Crystal	Space group	System	Method	Remark	Result	expt.
TaNbC2	-	(110) film, about 11 Å thick ({100} on the underlying cubic axes), with W for the outermost Nb	PBEsol	-	mean distance to the closest neighbouring atom 2.148 Å; vertical distance between the top and bottom atoms 9.035 Å; substituent–host NN distance in the slab 2.025 Å	-
AlGaO3(11-20)	R3m, No. 160	6.2-Å-thick slab	TPSS	doubtful: it includes the strain energy of another functional's geometry	surface formation energy 1.38 J/m^2	-
ilmenite-type NbLiO3	-	-	PBEsol	-	cell length a 5.195 Å; c 14.18 Å	a = 5.212, c = 14.356 Å (powder, Powder X-ray Rietveld refinement)
cubic TaC(110)	-	14.1-Å-thick slab	PET-OMAD-S (machine-learned potential)	-	surface formation energy 3.46 J/m^2	TaC (phase not stated): mean surface energy 1.29 J/m² (1373 K)
Cs4HfZrI12	R-3m	neutral I vacancy (next to 1 Zr), 36-atom cell	PBEsol	doubtful	total spin moment per cell 1 μ_B	-
Cd4KP3	R-3m, No. 166	neutral K vacancy, 32-atom supercell at -3% equibiaxial strain parallel to (0001), pure elements as reservoirs	r2SCAN+D3(BJ)	doubtful: it includes the strain energy of another functional's geometry	E_f 2.38 eV	-
TiHfS2Se2	Pm, No. 6	sheet, 1L	r2SCAN+rVV10	doubtful: it includes the strain energy of another functional's geometry	E_f -1.49 eV per atom	-
HgCdI4	P-4m2, No. 115	I-site Te (next to 2 Cd), 25% Te doping	PBEsol+D3(BJ)	doubtful	total spin moment per cell 0.291 μ_B; maximum site-projected spin moment 0.141 μ_B	-
Zn4BeSe5(100)	I-4m2, No. 119	5.9-Å-thick slab	PBE	-	EA 3.83 eV	-
C2Si(11-20)	P3m1, No. 156	7.4-Å-thick slab	PW91	-	calculated E_g 0.00 eV	-
In3P2As(100)	Imm2, No. 44	6.3-Å-thick slab	PBE0	-	EA 3.95 eV	-
CSi3	R3m	(11-20) surface, 8.3 Å film	PBE	-	work function φ 4.55 eV	-
TiZrSi4(010)	Amm2, No. 38	5.4-Å-thick slab	revPBE	-	work function φ 4.25 eV	-
Pt2Ti2GeSi(11-20)	R3m, No. 160	8.3-Å-thick slab	AM05	doubtful: it includes the strain energy of another functional's geometry	surface formation energy 2.25 J/m^2	-
VNbTa2O10	Pm, No. 6	-	r2SCAN	-	volume per atom 16.4 Å³ per atom	-
Ge7C(11-20)	P3m1, No. 156	5.7-Å-thick slab	PBEsol	-	calculated E_g 0.00 eV	-
Al2In3AsSb4	Cm, No. 8	-	PET-MAD-S 1.6 (machine-learned potential)	-	incompressibility 48 GPa	-
RuCoSi4	P4/mmm, No. 123	-	AM05	-	electronic density of states near the Fermi level (within about 0.4 eV) 0.406 states/eV per atom	-
Bi3Se4	R-3m	sheet, 1 layer	PBE+D3	-	work function φ 4.79 eV	-
TaP(11-20)	P-6m2, No. 187	13.1-Å-thick slab	PBE	-	electronic density of states near the Fermi level (within about 0.2 eV) 0.408 states/eV per atom	-
CdMg2O3	C2/m, No. 12	O-site P (next to 2 Cd and 4 Mg), 16.7% P doping	PBEsol	-	average of the 6 shortest interatomic distances from the doping site 2.678 Å; lattice volume change on a per-atom basis 28.53 %	-
Sn3SiGe8	P31m, No. 157	-	r2SCAN	-	volume per atom 25.5 Å³ per atom	-
Zr2HfCN2	P3m1, No. 156	neutral Hf on the Zr site (next to 6 N), 24-atom supercell, referenced to the pure elements	PBEsol	doubtful: it includes the strain energy of another functional's geometry	E_f -0.04 eV	-
MoSSe	P-6m2	neutral S vacancy, 24-atom cell, from the pure elements	PET-MAD-S 1.6+D3(BJ) (machine-learned potential)	-	E_f 3.25 eV	-
AlInPSb	R3m, No. 160	-	PET-OMat-S (machine-learned potential)	-	E_f -0.15 eV per atom	-
Ge2Sb2Te5(010)	Cm, No. 8	6.0-Å-thick slab	PBEsol	-	surface formation energy 0.17 J/m^2	-
1T-HfS2	P-3m1	sheet, 2 layers	rev-vdW-DF2	-	ionization energy 6.56 eV	-
HfO2(100)	C2/m, No. 12	18.9-Å-thick slab	PBE0@PBE	-	calculated E_g 5.93 eV	bulk HfO2 (monoclinic, P21/c): band gap 6.0 eV (approximate)
GaP	-	-	LDA	-	volume per atom 19.9 Å³ per atom	volume 20.24 Å³/atom (diffraction)
Mn2WB4	Immm, No. 71	-	PBEsol	-	magnetization M 0.51 μ_B/atom	-
SnSi2Ge3(100)	I-4m2, No. 119	film thickness: 6.1 Å, termination: H	PBE0@PBE	-	calculated E_g 2.38 eV	-
TaNaO3(100)	Cmcm, No. 63	3.6-Å-thick slab	MS2	doubtful: it includes the strain energy of another functional's geometry	surface formation energy 0.42 J/m^2	-